1. tetragonal Ba2ScTaO6 (P4/mmm, no. 123): HSE computed min. direct gap 2.531 eV; vs observed: Ba2ScTaO6 (Fm-3m): band gap 4.66 eV (powder, diffuse reflectance)
2. orthorhombic ordered Cs0.5Rb1.5PBr5 (Pmm2, no. 25): HSE computed min. direct gap 3.415 eV, harmonic mean of the directional hole effective masses 1.892 mₑ
3. monoclinic SnGe5Se12 (C2, no. 5), +1% uniaxial strain along [100]: HSE computed min. direct gap 2.600 eV
4. orthorhombic MgHgZnS3 (Imm2, no. 44): vdW-DF3-opt1 computed min. direct gap 1.095 eV
5. orthorhombic ordered Mg0.75Zn0.25S0.25Te0.25Se0.5 (Amm2, no. 38): HSE computed min. direct gap 1.842 eV, harmonic mean of the directional hole effective masses 0.472 mₑ
6. Sn2GeSe6 (R-3): r²SCAN computed min. direct gap 0.818 eV
7. monoclinic C6H4Br2O2Te (Pc, no. 7): PBEsol+D3(BJ) computed min. direct gap 2.388 eV
8. orthorhombic LaPS (Pnma, no. 62): r²SCANh computed min. direct gap 1.402 eV
9. Ba4Sr3MgSi4 (Pm): evGW0@r²SCAN computed min. direct gap 0.311 eV
10. cubic ZnGa2Se4 (zinc selenogallate) (Fd-3m, no. 227), -4.5% uniaxial strain along [110]: HSE computed min. direct gap 1.295 eV, ΔE vs. the undeformed cell 13.09 meV/atom, tension-positive uniaxial stress -4.280 GPa; vs observed: unstrained ZnGa2Se4 (defective stannite, I-42m): band gap 2.32 eV (single crystal, 298 K, optical absorption)
11. rhombohedral AlGa4NP4 (R3m, no. 160), -4.5% biaxial strain in the (0001) plane, other dimensions held: HSE computed min. direct gap 0.791 eV, ΔE vs. the undeformed cell 61.19 meV/atom, average in-plane stress (tensile positive) -13.04 GPa
12. high-pressure clinoenstatite (MgSiO3) (C2/c): HSE computed min. direct gap 6.713 eV, median of the optical transition energies 14.82 eV; vs observed: MgSiO3 (enstatite, Pbca): band gap 8.8 eV (300 K, normal-incidence specular reflectance)
13. orthorhombic MgZn5S6 (C222, no. 21), -3% uniaxial strain along [001], other dimensions held: GW (G₀W₀@PBEsol) computed min. direct gap 3.535 eV, median of the optical transition energies 7.638 eV
14. orthorhombic SnSc2Se2Te2 (Imm2, no. 44): HSE computed min. direct gap 1.250 eV
15. monoclinic C6Br6 (P21/c, no. 14), +1.5% biaxial strain in the (100) plane, other dimensions held: r²SCAN50 computed min. direct gap 6.331 eV
16. rhombohedral ordered ZnIn1.5Al0.5O4 (R-3m, no. 166): HSEsol computed min. direct gap 3.199 eV
17. Sn2CdBr6 (P-31m), on the lattice of Pb2CdBr6: HSE computed min. direct gap 2.982 eV
18. monoclinic ZrSn2PtSe8 (P2/m, no. 10): PBE0 computed min. direct gap 1.635 eV
19. rhombohedral LaFCl2 (R3m, no. 160): r²SCAN computed min. direct gap 4.954 eV
20. NaCaIrH6 (P4/nmm), +1.6% biaxial strain in the (001) plane: r²SCAN computed min. direct gap 3.753 eV
21. monoclinic Sc2TlInSe4 (P2/m, no. 10): HSE computed min. direct gap 1.011 eV, harmonic mean of the directional hole effective masses 0.214 mₑ
22. trigonal PbZnTe2 (P3m1, no. 156): B1WC computed min. direct gap 1.751 eV
23. ZrSnSe2S2 (P-4), +0.8% biaxial strain in the (110) plane: HSE06@PBE computed min. direct gap 2.102 eV
24. tetragonal Tl2SeCl4Br2 (I4/mmm, no. 139), -1.5% biaxial strain in the (001) plane: HSE computed min. direct gap 3.200 eV, harmonic mean of the directional hole effective masses 3.228 mₑ, ΔE vs. the undeformed cell 1.191 meV/atom, average in-plane stress (tensile positive) -0.391 GPa
25. hexagonal Ba3Ti2O3S4 (P63, no. 173): HSEsol computed min. direct gap 2.078 eV
26. monoclinic Hg2Be3Se3Te2 (Cm, no. 8), -2% uniaxial strain along [010]: HSE computed min. direct gap 1.213 eV, ΔE vs. the undeformed cell 2.344 meV/atom, tension-positive uniaxial stress -1.585 GPa
27. KCN5O2 (Cc): GW (G₀W₀@PBE) computed min. direct gap 6.359 eV
28. CdSe (R3m): HSE computed min. direct gap 1.547 eV; vs observed: CdSe (wurtzite, P63mc): band gap 1.75 eV (300 K)
29. trigonal Ca6SO2I6 (P-31m, no. 162): DD-RSH-CAM computed min. direct gap 4.398 eV
30. TiZr2S5Se (Cm), -2.25% biaxial strain in the (001) plane: PBE0 computed min. direct gap 1.945 eV, median of the optical transition energies 5.090 eV
31. rhombohedral CS14 (R-3m, no. 166), at 3 GPa: r²SCAN+D3(BJ) computed min. direct gap 2.544 eV
32. ScSF (P4/nmm): HSE computed min. direct gap 1.641 eV, Hill-averaged shear modulus G_H 61.68 GPa, Young's modulus (Voigt–Reuss–Hill average) 159.4 GPa, elastic constant C11 201.4 GPa, elastic constant C12 101.4 GPa, elastic constant C13 81.65 GPa